DFT results

r²SCAN gives the CoPdSi$_{2}$ (100) surface [P2$_{1}$, monoclinic] (9.3 Å slab) a density of states within about 0.2 eV of the Fermi level of 0.428 states/eV per atom.
GGA-PBEsol gives the ordered Ge$_{0.25}$Si$_{0.75}$ (11$\bar{2}$0) surface [R3m, rhombohedral] (5.8 Å thick hydrogen-passivated film) an electron affinity of 3.37 eV.
DFT-LDA gives the (001) surface of Na4SnS4 [P-421c] (6.9 Å film) (remark: doubtful: it includes the strain energy of another functional's geometry) a surface energy of 0.46 J/m2.
GGA-PBEsol predicts that a (110) film of MnCo2Si (about 8 Å thick, with Ni for the outermost Co) has a density of states within about 0.2 eV of the Fermi level of 0.532 states/eV per atom, a spin polarisation near the Fermi level of 21.62 % and a largest spin moment on one atom of 3.465 μB.
GGA-PBEsol predicts that OSSc2Se [#186] has a calculated widest gap near the Fermi level of 0.357 eV and a calculated gap between filled and empty levels of 0.357 eV.
Tersoff (force field) predicts that the zinc-blende ZnO (110) surface (11.3 Å slab) has a surface energy of 0.65 J/m2.
GGA-PBEsol gives the D019 Mg$_{3}$Sn (0001) surface (10.4 Å slab) a surface energy of 0.54 J/m2.
SevenNet-l3i5+D3(BJ) (machine-learned potential) predicts that CdZn$_{2}$O$_{3}$ [Imm2, orthorhombic] has an energy of formation of -1.29 eV/atom.
As measured, bulk CdO (Fm-3m) has a smallest direct gap of 2.3 eV (approximate). HSE gives the zinc-blende cadmium oxide (110) surface (7.1 Å slab) a calculated smallest direct gap of 1.741 eV.
PBEsol+U gives Zn$_{2}$Mn$_{3}$O$_{8}$ [P6$_{3}$mc, hexagonal] a largest spin moment on one atom of 2.994 μB.
SevenNet-l3i5 (machine-learned potential) gives a neutral vacancy on the Ge sublattice (VGe) (site 4 of 7) in PbGe$_{7}$ [P3m1, trigonal] (supercell of 32 atoms, under germanium-rich conditions) a defect formation energy of -0.04 eV.
GGA-PBEsol predicts that the (11-20) surface of RuPt [P-6m2] (8.2 Å film) has a density of states within about 0.2 eV of the Fermi level of 1.410 states/eV per atom.
MACE-MPA-0 (machine-learned potential) predicts that the rhombohedral antimony (11$\bar{2}$0) surface (10.9 Å slab) has a surface energy of 0.38 J/m2.
LAK predicts that Pt2Au [C2/c] has a density of states within about 0.4 eV of the Fermi level of 1.083 states/eV per atom.
PBE0@PBE predicts that a freestanding sheet of MoSSe [P$\bar{3}$m1, trigonal] (3-layer-thick film) (remark: doubtful) has an electron affinity of 3.62 eV.
GGA-PBEsol gives the MoSiC$_{2}$ (11$\bar{2}$0) surface [R3m, rhombohedral] (9.3 Å slab) (remark: doubtful: it includes the strain energy of another functional's geometry) a surface energy of 2.17 J/m2.
Experimentally, Pd (Fm-3m) has a volume of 14.75 Å³/atom (diffraction). SevenNet-0 (machine-learned potential) gives Pd [Fm-3m] a volume of 15.5 Å³/atom.
rev-vdW-DF2 gives a sheet of CrOCl [Pmmn] (2 layers) a largest spin moment on one atom of 2.832 μB.
PBE+U gives Mo substituting for V in orthorhombic CrVO4 [Cmcm] (25% Mo) a net spin moment of the cell of 13 μB and a largest spin moment on one atom of 3.070 μB.
PET-OMat-S+D3(BJ) (machine-learned potential) gives NaCaLaI6 [P312] an energy of formation of -1.77 eV/atom.
GGA-PBE predicts that the ordered Hg$_{0.5}$Cd$_{0.5}$Se (11$\bar{2}$0) surface [P3m1, trigonal] (8.8 Å slab) has a mean distance to the nearest neighbour of 2.637 Å, a distance between the film's outermost nuclei of 7.024 Å and a shortest distance between two atoms of 2.607 Å.
PET-OMat-S+D3(BJ) (machine-learned potential) predicts that the trirutile magnesium tantalate (001) surface (4.6 Å slab) has a surface energy of 2.82 J/m2.
HSE06@PBE predicts that the Ge$_{2}$N$_{2}$O (010) surface [Cmc2$_{1}$, orthorhombic] (11.7 Å slab) has a calculated band gap of 2.88 eV.
PET-OMAD-S (machine-learned potential) predicts that NbW$_{2}$Si$_{6}$ [Fmmm, orthorhombic] (remark: without LO-TO splitting) has a top optical phonon of 397 cm-1.
PET-OMAD-S (machine-learned potential) gives the FeB-type hafnium monosilicide (001) surface (10.4 Å slab) a surface energy of 2.33 J/m2.
r²SCAN gives Fe$_{3}$NiAsP [Pmn2$_{1}$, orthorhombic] a density of states within about 0.4 eV of the Fermi level of 0.585 states/eV per atom, a spin polarisation near the Fermi level of -30.48 % and a largest spin moment on one atom of 2.173 μB.
optB88-vdW gives the rock-salt indium nitride (001) surface [Fm$\bar{3}$m, cubic] (14.0 Å slab) (remark: doubtful) a work function of 4.43 eV.
rev-vdW-DF2 predicts that a freestanding sheet of boron nitride (BN) [P$\bar{6}$m2, hexagonal] (3-layer-thick film) has a mean electron mass of 0.52 m_e.
r²SCAN gives HfZr$_{3}$Nb$_{2}$N$_{6}$ [P$\bar{6}$m2, hexagonal] an energy of formation of -1.67 eV/atom.
GGA-PBE gives NbW$_{3}$S$_{4}$Se$_{4}$ [P3m1, trigonal] a density of states within about 0.4 eV of the Fermi level of 0.200 states/eV per atom.
GGA-PBEsol gives the HfZrCN (110) surface [P4/mmm, tetragonal] (6.9 Å slab) a work function of 2.99 eV.
PET-OMat-S (machine-learned potential) predicts that ordered RuTe$_{0.5}$Se$_{1.5}$ [P2$_{1}$, monoclinic] has a volume of 19.1 Å³/atom.